DFT results

revPBE+D3 gives gamma′-Fe4N [Pm-3m, cubic] a magnetization M of 2.0 Bohr magnetons per atom. Measurements on it find a saturation moment per atom of 1.77 μB.

DFT-PBE predicts that K2Au2SnS4 [P-1, triclinic] has a volume per atom of 30 A^3/atom. Experiment gives K2Au2SnS4 (P-1) a volume of 26.85 Å³/atom (diffraction).